Within PET-OMat-S (machine-learned potential), orthorhombic Mn2Fe2Ni (space group Fmm2, No. 42) is found to have a lowest zone-centre optic mode frequency (negative when imaginary) of 48.46 cm^-1.
orthorhombic diniobium carbide (space group Pnma, No. 62) (-0.8% [010] uniaxial strain) was studied in TPSS, where its electronic density of states near the Fermi level (within about 0.4 eV) equals 0.409 states/eV per atom.
InSe (space group P63/mmc) was studied in revPBE (remark: doubtful), where its Fermi velocity averaged over the Fermi surface equals 6.624 10⁵ m/s.
Within DFT (PBEsol), monoclinic Nb7V (space group P2/m, No. 10) (+2.4% [010] uniaxial strain) is found to have a V/N of 17.0 Å3/atom.
Within PBE+D3(BJ), rhombohedral InSbSe2Te (space group R3m, No. 160) is found to have a V/N of 27.2 Å3/atom.
orthorhombic Ca3PSb (space group Pmm2, No. 25) (biaxially strained by -2.25% in the (010) plane, cell otherwise fixed) was studied in DFT (PBEsol), where its energy relative to the unstrained structure equals 7.285 meV atom⁻¹ and its average in-plane stress (tensile positive) equals -1.529 GPa.
Within DFT (PBEsol), FePt2Ni (space group Pmmm) is found to have a V/N of 13.1 Å3/atom.
Within DFT (PBEsol), hexagonal lithium antimonide (space group P63/mmc, No. 194) (remark: without LO-TO splitting) is found to have a maximum zone-center phonon frequency (no LO-TO splitting) of 424 cm^-1.
orthorhombic GaAl3P3As (space group Pmm2, No. 25) was studied in DFT (PBE), where its calculated E_gap equals 1.44 eV.
tetragonal CsN2 (space group I4/mmm, No. 139) was studied in r2SCAN meta-GGA, where its V/N equals 25.8 Å3/atom.
Within r2SCAN meta-GGA, tetragonal ordered Mg0.75Zn0.25O (space group P4/mmm, No. 123) (remark: without LO-TO splitting) is found to have a maximum zone-center phonon frequency (no LO-TO splitting) of 622 cm^-1.
rhombohedral ordered HgS0.75Se0.25 (space group R-3m, No. 166) (pressure: 1.5 GPa) was studied in DFT (PBE), where its lattice parameter a equals 3.947 Å, its lattice parameter c equals 38.89 Å, its theoretical density equals 9.278 g cm⁻³, its mean nearest-neighbour distance equals 2.782 Å and its average distance from the Hg site to its 6 nearest neighbors equals 2.797 Å.
MgSnO2 (space group P4mm) (on the lattice of CdSnO2) was studied in PBEsol0, where its calculated E_gap equals 2.80 eV.
hexagonal NiHI (space group P63/mmc, No. 194) (lattice parameters set to VHI values) was studied in DFT (PBEsol), where its net magnetic moment μ equals 0.00 Bohr magnetons per atom.
cubic indium nitride (space group Pa-3, No. 205) was studied in r2SCAN meta-GGA, where its V/N equals 14.5 Å3/atom. Experiment gives InN (P63mc) a volume of 15.39 Å³/atom (diffraction).
Within revPBE, trigonal Fe2Ni (space group P-3m1, No. 164) (biaxially strained by +0.75% in the (10-10) plane) is found to have a net magnetic moment μ of 1.91 Bohr magnetons per atom.